r²SCAN predicts that F7KSb2 [C2/m, #12] has an average volume per atom of 16.6 Å³/atom. As measured, F7KSb2 (P21/c) has a volume of 16.87 Å³/atom (diffraction). r²SCAN predicts that Sc2Ni3As [P63/mmc] has an average volume per atom of 14.0 Å³/atom. r²SCAN predicts that ordered Cs0.5Rb0.5SCN [P1, #1] has a crystal density of 2.68 g/cm³, a decomposition energy (negative if stable) of 42 meV per atom and a cohesive energy of the solid of 4.54 eV atom⁻¹. r²SCAN gives AgCrTiS4 [P2/m] an average volume per atom of 19.1 Å³/atom.